Simulation summary

r2SCAN+D3(BJ)+SOC gives rock-salt MgTe (uniaxial [111] strain of -2%) a theoretical direct gap E_g,dir of 2.727 eV. As measured, unstrained MgTe (F-43m) has a band gap of 3.6 eV.